Calculated properties

Buckingham (force field) gives anatase titanium dioxide [No. 141] (+1.5% [100] uniaxial strain) a cell volume per atom of 11.4 Å³ per atom. In the lab, unstrained TiO2 (I41/amd) shows a volume of 11.36 Å³/atom (diffraction).
r²SCAN+D4 predicts that LuCdNO [No. 51] has a cell volume per atom of 15.1 Å³ per atom.
HSE06 predicts that Ti4Cu2SbP5 [No. 42] has a cell volume per atom of 15.2 Å³ per atom.
r2SCAN predicts that V3NbPt4 [No. 139] has a cell volume per atom of 14.6 Å³ per atom.
PBEsol gives Ga4BAs5 [No. 119] (-1% [100] uniaxial strain) a cell volume per atom of 20.5 Å³ per atom.
MACE-MPA-0 (machine-learned potential) gives Zn3Al [R-3m] a cell volume per atom of 15.6 Å³ per atom.
BLYP gives NaBaYWO6 [F-43m] a cell volume per atom of 15.0 Å³ per atom.
PBEsol predicts that A15 Nb3Ge [Pm-3n] (-1.5% uniaxial strain along [001]) has a cell volume per atom of 16.5 Å³ per atom. Experiment gives unstrained Nb3Ge (Pm-3n) a volume of 17.25 Å³/atom (diffraction).